Computed values

According to B3LYP, CrSbS3 (Pnma) has a calculated widest gap near the Fermi level of 2.297 eV, a calculated gap between filled and empty levels of 2.297 eV and a largest spin moment on one atom of 2.974 μB. Experiment gives it a band gap of 0.9 eV (resistivity against temperature) and an ordered moment of 2.37 μB (for Cr, neutron powder diffraction).
At the HSE level, Cd3Zn3Te4Se2 (Cm) shows a mean distance from Te to its 4 nearest neighbours of 2.731 Å.
According to MACE-MPA-0 (machine-learned potential), SnNi2As (Pmmn) (remark: without LO-TO splitting) has a highest zone-center phonon frequency of 274 cm-1.
At the HSE03+SOC level, the PtCoW2(100) surface (I4/mmm) (3.8 Å film) shows a density of states within about 0.2 eV of the Fermi level of 0.725 states/eV per atom.
At the HSE level, a neutral vacant iron site (12-fold site) in Fe6ZrP4 (P-6m2) (33-atom cell) shows a density of states within about 0.4 eV of the Fermi level of 0.273 states/eV per atom.
According to HSE, La2Y2Sb3Bi (I4/mmm) (remark: doubtful: it includes the strain energy of another functional's geometry) has a formation energy of -1.4 eV/atom.
According to HSE, Ga3NiY3Si2 (P-62m) (remark: doubtful: it includes the strain energy of another functional's geometry) has a formation energy of -0.8 eV/atom.
At the SevenNet-0 (machine-learned potential) level, Zn substituting for Cd (site 2 of 3) in MgCd7O8 (P3m1) (1 in 21) shows a substitution energy of -0.7 eV.
At the r²SCAN level, a neutral vacant tantalum site in a sheet of NiPdTaTe3 (36-atom cell, from the pure elements) (remark: doubtful: it includes the strain energy of another functional's geometry) shows a formation energy of 3.2 eV.
At the r²SCAN level, W3Ta5 (P4/mmm) shows a density of states within about 0.2 eV of the Fermi level of 0.867 states/eV per atom.
According to rev-vdW-DF2, a freestanding sheet of Zr3S3Se2Te (Cm) (2 layers) has a cleavage energy of 0.3 J/m2.
At the rev-vdW-DF2 level, a neutral H interstitial in Ca3AuIn3Ge2 (P31m) (27-atom cell) shows a density of states within about 0.4 eV of the Fermi level of 0.260 states/eV per atom.